Calculated properties

formula; symmetry; case; theory; remark; result; experiment
orthorhombic Al4P2AsSb; #25; uniaxially strained by +2% along [010], zero transverse strain; GGA-PBEsol; -; "average nearest-neighbor distance 2.449 Å; minimum first-shell distance around Al 2.414 Å; maximum first-shell bond length around aluminum 2.642 Å"; -
orthorhombic CrW3C2N2; #42; under biaxial strain of -1.2% in the (001) plane; GGA-PBEsol; -; "cell length a 5.476 Å; unit-cell edge length b 5.598 Å; c-axis length 9.921 Å; volumetric mass density 14.32 g/cm3; average nearest-neighbor distance 2.116 Å; minimum first-shell distance around N 2.129 Å"; -
monoclinic ScAlO3; #8; -; GGA-PBEsol; doubtful: it includes the strain energy of another functional's geometry; formation energy per atom -3.21 eV atom⁻¹; -
trigonal TiSnS3Se; #156; under biaxial strain of -4.5% in the (0001) plane; DFT-LDA; -; "E_strained − E_unstrained 49.63 meV atom⁻¹; mean in-plane normal stress in the tension-positive convention -9.296 GPa"; -
cubic perovskite SrSnO3; -; -; PET-MAD-S 1.6 (machine-learned potential); -; frequency of the lowest Γ-point optical mode (negative values denote imaginary frequencies) 83.81 cm-1; -
rhombohedral Sc2InGaS6; #146; -; MS2; -; hole effective mass (harmonic mean over directions) 1.747 m0; -
8H-SiC; P63mc; +1.5% biaxial strain in the (0001) plane; GFN1-xTB (tight binding); -; average volume per atom 11.6 Å³/atom; unstrained SiC (8-layer polytype, P63mc): volume = 10.34 Å³/atom (diffraction)
tetragonal KInHf2O6; #123; external pressure of 5 GPa; GGA-PBEsol; -; computed E_gap 0.15 eV; -
tetragonal Ni6InAs; #123; under biaxial strain of +1.2% in the (100) plane; WC; doubtful; electronic DOS in a window of about ±0.2 eV centered on the Fermi energy 0.594 states/eV per atom; -
rhombohedral Ag2TaNbO6; #148; -; HSE06@PBE; -; computed E_gap 3.43 eV; -
cubic MoRu3; #221; -; GGA-PBEsol; -; average volume per atom 13.8 Å³/atom; -
BiSe; Fm-3m; at 1 GPa; PBE+D4; -; computed E_gap 0.00 eV; -
tetragonal VAlN; #129; -; GGA-PBE; -; average volume per atom 11.4 Å³/atom; -
trigonal Ti2VCN2; #164; [0001] axis strained uniaxially by +0.8%; PET-MAD-S 1.6 (machine-learned potential); -; average volume per atom 9.5 Å³/atom; -
orthorhombic SnGe2Se3; #71; -; PET-OMat-S (machine-learned potential); -; formation energy per atom -0.27 eV atom⁻¹; -
wurtzite InN; #186; biaxially strained by +1% in the (11-20) plane, cell otherwise fixed; PW91; -; "E_strained − E_unstrained 2.572 meV atom⁻¹; mean in-plane normal stress in the tension-positive convention 2.457 GPa"; -